We ran PW91 on SrH₂ (Pnma) (on the lattice of CaH2) and found that its calculated energy band gap is 3.0 eV. Experimentally, unstrained SnSe2 (P-3m1) has a band gap of 1.2 eV (300 K, optical absorption). We ran GW (G0W0 from LDA) on 1T-SnSe2 (P-3m1) (-1% biaxial strain in the (0001) plane) and found that its calculated energy band gap is 0.8 eV. We ran LDA on Sc₅AlN₆ (P31m) and found that its calculated energy band gap is 0.7 eV. We ran HSE06 on Na₃BiSe₃ (P2₁3) and found that its calculated energy band gap is 2.5 eV. We ran HSE06 on GeSiCSn (P3m1) (+2.4% biaxial strain in the (0001) plane, other dimensions held) (remark: doubtful: the step to a band edge, which was taken from another method's bands, may not hold here) and found that its calculated energy band gap is 0.0 eV. When Al₂NP (P3m1) (+2% biaxial strain in the (0001) plane) is calculated with HSE06, the calculated energy band gap is 0.4 eV. In the lab, GaAl2N3 (alloy, P63mc) shows a band gap of 4.87 eV (film, optical transmittance and reflectance). When GaAl2N3 (Cm) (+2.4% biaxial strain in the (001) plane) is calculated with PBE, the calculated energy band gap is 2.9 eV. When PbSiP2 (P3m1) (at 8 GPa) is calculated with r2SCAN+rVV10, the calculated energy band gap is 0.0 eV. When TiTa (P6̄m2) is calculated with PBE, the calculated energy band gap is 0.0 eV. When ThPt2 (I4/mmm) is measured, the band gap is 0 eV (metallic, no gap). When ThPt₂ (Fd3̄m) is calculated with r2SCAN+rVV10, the calculated energy band gap is 0.0 eV. We ran GW (G0W0 from PBE) on PbTiO₃ (R3m) and found that its calculated energy band gap is 4.1 eV. When GaScBAs₃ (P6₃mc) (on the lattice of GaAlBAs3) is calculated with PBE+D3(BJ), the calculated energy band gap is 0.0 eV. Experimentally, NiAs (niccolite, P63/mmc) at ambient pressure has a band gap of 0 eV (metallic, no gap). We ran PBE on niccolite (NiAs) (at 5 GPa) and found that its calculated energy band gap is 0.0 eV. We ran HSE06 on PbTiO₂S (P4mm) and found that its calculated energy band gap is 1.5 eV. When Pd₂InSn (P4/mmm) is calculated with PBEsol, the calculated energy band gap is 0.0 eV. When Sc2Ni2Sn (P4/mbm) is calculated with LDA, the calculated energy band gap is 0.0 eV. We ran LDA on K₂Mn₂O₃ (P2₁/c) (-1.5% biaxial strain in the (100) plane) and found that its calculated energy band gap is 0.0 eV. We ran PBE on RbAlO₂ (Fd3̄m) and found that its calculated energy band gap is 3.3 eV. We ran GW (G0W0 from PBE) on GaBAs₂ (R3m) (+1% biaxial strain in the (10-10) plane) and found that its calculated energy band gap is 0.7 eV. When Mg₃S₂Se (P3̄m1) (+2% biaxial strain in the (11-20) plane) is calculated with GW (G0W0 from PBE), the calculated energy band gap is 3.0 eV. We ran r2SCAN on ZrMo₃Te₈ (Pm) (+2.4% uniaxial strain along [001]) and found that its calculated energy band gap is 0.0 eV. We ran HSE06@PBE on Cs₂CdSnBr₅Cl (Amm2) (remark: doubtful: the step to a band edge, which was taken from another method's bands, may not hold here) and found that its calculated energy band gap is 1.2 eV. We ran optB88-vdW on InB₅N₅P (P3m1) and found that its calculated energy band gap is 0.0 eV. We ran PBE on Sc₂CoZrO₆ (Fm3̄m) and found that its calculated energy band gap is 0.0 eV. When scheelite SrWO₄ (at 5 GPa) is calculated with PBEsol, the calculated energy band gap is 4.4 eV. When ordered In₀.₇₅Al₀.₂₅Sb (Pmm2) is calculated with PBE0@PBE, the calculated energy band gap is 1.3 eV. When ordered W₀.₅Mo₀.₅N (P3m1) is calculated with HSEsol, the calculated energy band gap is 0.0 eV. We ran rev-vdW-DF2 on Sc₃Ga₂AlN₆ (Cm) (at 16 GPa) and found that its calculated energy band gap is 1.8 eV. When Hf2ZrSiSe8 (Cm) is calculated with HSE06@PBE, the calculated energy band gap is 1.2 eV. As measured, CdSe (P63mc) has a band gap of 1.7 eV (hexagonal). When wurtzite CdSe (P63mc) is calculated with GW (G0W0 from LDA), the calculated energy band gap is 1.0 eV. We ran HSE06@PBE on Na₅LiS₆ (Amm2) (+2.4% biaxial strain in the (010) plane, other dimensions held) and found that its calculated energy band gap is 1.7 eV. When ScNiZn₂ (Fm3̄m) (on the lattice of TiNiZn2) is calculated with PBEsol, the calculated energy band gap is 0.0 eV.